First-principles data

DFT-PBEsol predicts that Ag1 O1 [P42/mmc, no. 131] has a volume of 14.2 Å³ per atom. When Ag1 O1 (C2/c) is measured, the volume is 13.33 Å³/atom (diffraction).
LAK predicts that Al1 Fe1 O6 Sb2 [Pmm2, no. 25] (on the lattice of Sb2RuFeO6) has a largest spin moment on one atom of 4.056 μB.